| crystal | space group | system | method | remark | result | experiment |
|---|---|---|---|---|---|---|
| 4H-SiC | - | biaxially strained by +1.5% in the (0001) plane | GGA-PBE | - | elastic strain energy 8.191 meV atom⁻¹; mean in-plane normal stress in the tension-positive convention 8.173 GPa | - |
| MgZnO2 | C2/m | - | PET-OMAD-S (machine-learned potential) | - | volume 10 Å³ per atom | - |
| orthorhombic WMo2Si6 | C222, No. 21 | biaxially strained by +3% in the (010) plane | rSCAN | - | elastic strain energy 36.74 meV atom⁻¹; mean in-plane normal stress in the tension-positive convention 14.03 GPa | - |
| La2PbGeO6 | P4/mmm | - | WC | - | heat of formation -1.9 eV per atom | - |
| hexagonal HfWN2 | P-6, No. 174 | biaxially strained by +1.6% in the (0001) plane | GGA-PBE | - | DOS within ~0.4 eV of E_F 0.168 states/eV per atom; elastic strain energy 10.81 meV atom⁻¹; mean in-plane normal stress in the tension-positive convention 9.199 GPa | - |
| LaVO2S | P4/mmm | at 4 GPa | r²SCAN | doubtful | maximum spin magnetic moment on a single atom 1.596 Bohr magnetons | - |
| monoclinic SnSiO4 | C2, No. 5 | - | GGA-PBE | - | electron band mass 0.64 m_e | - |
| trigonal CdZnO2 | P3m1, No. 156 | - | PET-OMat-S (machine-learned potential) | - | volume 15 Å³ per atom | - |
| cubic Cs3Sb | - | - | GLLB-SC | - | calculated lowest direct bandgap 2.914 eV | Cs3Sb (alloy, Fd-3m): band gap = 1.6 eV (300 K) |
| orthorhombic Cs3Cl2Br | Immm, No. 71 | - | GGA-PBE | - | heat of formation -2.0 eV per atom | - |
| tetragonal W4VN5 | I4/m, No. 87 | P = 4.5 GPa | DFT-LDA | - | spin polarisation near the Fermi level 51.53 % | - |
| BaCrNO5 | Cm | - | PBE+U | - | heat of formation -1.9 eV per atom | - |